{"formula": "Ba₂Bi₂O₅", "sg": "P2₁/c, No. 14", "case": "biaxial ε_∥ = +1.2%, (001) plane", "xc": "r²SCAN", "a [Å]": 7.505, "lattice parameter b [Å]": 7.634, "lattice parameter c [Å]": 6.088, "density ρ [g/cm³]": 7.473, "mean NN distance [Å]": 2.222, "d_min(Bi–first shell) [Å]": 2.077, "measured": "Ba2Bi2O5 (P21/c): a = 7.341, b = 7.579, c = 6.072 Å (synchrotron X-ray and neutron powder diffraction, on the paper's own axes)"}
{"formula": "Cr2OSeBr2", "sg": "Pmm2", "xc": "rev-vdW-DF2", "a [Å]": 3.372, "lattice parameter b [Å]": 4.800, "lattice parameter c [Å]": 7.635, "density ρ [g/cm³]": 4.820, "mean NN distance [Å]": 2.316}